First-principles data

strontium germanate (SrGeO3) (P212121, orthorhombic); DFT (PBE); volume: 15.6 Å³ per atom [measured: SrGeO3 (C2/c): volume 15.91 Å³/atom (293 K, diffraction)]
CeRuPb (P4/nmm, tetragonal); DFT (r2SCAN); volume: 24.3 Å³ per atom
Ni5VO8 (F-43m, cubic); r²SCAN+U; volume: 10.1 Å³ per atom
ThCr2Si2-type SrPd2Sb2; DFT (r2SCAN); volume: 23.8 Å³ per atom
ordered Li2ZrBr4.5Cl1.5 (P1, triclinic); DFT (r2SCAN); volume: 27.3 Å³ per atom
RhTeCl (R3m, rhombohedral); r²SCAN+rVV10; volume: 23.5 Å³ per atom
RbSrCuC4 (R3m, rhombohedral); DFT (r2SCAN); volume: 27.5 Å³ per atom
LuCu3O4 (Pm-3n, cubic); DFT (r2SCAN); volume: 10.7 Å³ per atom
calcium (Ca) (Im-3m, cubic); DFT (PBE); volume: 42.1 Å³ per atom [measured: Ca (Fm-3m): volume 43.93 Å³/atom (298 K, diffraction)]
Y6PtAs2 (P-62m, hexagonal); DFT (r2SCAN); volume: 25.3 Å³ per atom
TlFe5Te8 (P2, monoclinic); r²SCAN+rVV10; volume: 31.2 Å³ per atom
RbPSe3 (P3121, trigonal); HSEsol; volume: 30.1 Å³ per atom [measured: volume 29.22 Å³/atom (100 K, diffraction)]
Mn2SiO6 (P42/mnm, tetragonal); DFT (r2SCAN); volume: 8.7 Å³ per atom
GdWP (P-62m, hexagonal); DFT (r2SCAN); volume: 18.3 Å³ per atom
Li4MnFe3O8 (P-1, triclinic); r²SCAN+U; volume: 9.1 Å³ per atom
silane (SiH4) (C2/c, monoclinic); r²SCAN+D3; volume: 12.4 Å³ per atom
LaRhPtGeSi (P4/nmm, tetragonal); DFT (r2SCAN); volume: 18.4 Å³ per atom
ZrOsB (Pnma), no spin; DFT (r2SCAN); volume: 13.7 Å³ per atom
Cs2PbF6 (P-62m, hexagonal); HSEsol; volume: 17.1 Å³ per atom
Na2TiCl4 (Pbam, orthorhombic); r²SCAN+U; volume: 22.9 Å³ per atom [measured: volume 22.92 Å³/atom (diffraction)]
Li6Mg2Mn3O8 (C2, monoclinic); DFT (r2SCAN); volume: 10.4 Å³ per atom
Hg3(AsO4)I (R3, rhombohedral); HSE06+D3; volume: 17.6 Å³ per atom
YbBi2O4Br (P4/mmm, tetragonal); DFT (r2SCAN); volume: 17.1 Å³ per atom [measured: volume 16.91 Å³/atom (diffraction)]
K3Sn5Cl3F10 (Cmcm, orthorhombic); r²SCAN+rVV10; volume: 19.6 Å³ per atom [measured: volume 20.22 Å³/atom (173 K, diffraction)]